crystal, space group, case, functional, volume [Å³/atom], experiment
Cs2Sn2Br3I3, Cmmm, -1.5% uniaxial strain along [100], r2SCAN, 43.5, -
HgTe, P63mc, -, PET-OMat-S (machine-learned potential), 37.0, HgTe (F-43m): volume = 33.70 Å³/atom (diffraction)